According to r2SCAN+rVV10, indium(II) oxide (No. 139) has a theoretical band gap E_g of 1.13 eV.
At the DFT-HSE06 level, CoAuS₂ (No. 166) shows a theoretical band gap E_g of 1.29 eV.
According to DFT-r2SCAN, Fe₆CoPt (No. 166) has a theoretical band gap E_g of 0.00 eV.
According to r2SCAN+U, K₂Mg₃O₄ (No. 72) has a theoretical band gap E_g of 3.56 eV.
According to DFT-r2SCAN, Ge₂ON₂ (No. 15) has a theoretical band gap E_g of 2.92 eV.
At the r2SCAN+rVV10 level, TaCO₄ (No. 88) shows a theoretical band gap E_g of 3.52 eV.
According to r2SCAN+rVV10, Cu2Se (P-1) (no spin) has a theoretical band gap E_g of 0.13 eV. Measurements on Cu2Se (phase not stated) find a band gap of 1.4 eV (300 K, indirect).
At the r2SCAN+rVV10 level, MgAu2S2 (P41212) shows a theoretical band gap E_g of 2.22 eV.
At the r2SCANh level, monoclinic divanadium trioxide shows a theoretical band gap E_g of 1.40 eV. Measurements on V2O3 (C2/c) find a band gap of 0.75 eV (monoclinic, antiferromagnetic insulator, single crystal, optical conductivity).
At the r2SCAN+rVV10 level, GaSnTaS₅ (No. 2) shows a theoretical band gap E_g of 0.91 eV.
According to DFT-r2SCAN, La₅V₁₂Al₁₄ (No. 115) has a theoretical band gap E_g of 0.00 eV.
At the DFT-r2SCAN level, RbSr₂AsI₂ (No. 194) shows a theoretical band gap E_g of 1.91 eV.